Computed values

When MgTe (P63mc) is measured, the volume is 33.00 Å³/atom (diffraction). DFT (PBE) gives wurtzite MgTe a mean atomic volume of 34.6 Å3/atom. Measurements on BaCu2GeS4 (P31) find a volume of 21.65 Å³/atom (diffraction). BLYP predicts that BaCu2GeS4 (P3121) has a mean atomic volume of 23.7 Å3/atom. When Tl4Ta2S11 (P-1) is measured, the volume is 25.74 Å³/atom (diffraction). DFT (PBEsol) predicts that Tl4Ta2S11 (P-1) has a mean atomic volume of 25.1 Å3/atom. Experiment gives LaNi5 (P6/mmm) a volume of 14.46 Å³/atom (diffraction). r2SCAN+rVV10 predicts that CaCu5-type LaNi5 (P6/mmm) has a mean atomic volume of 13.8 Å3/atom.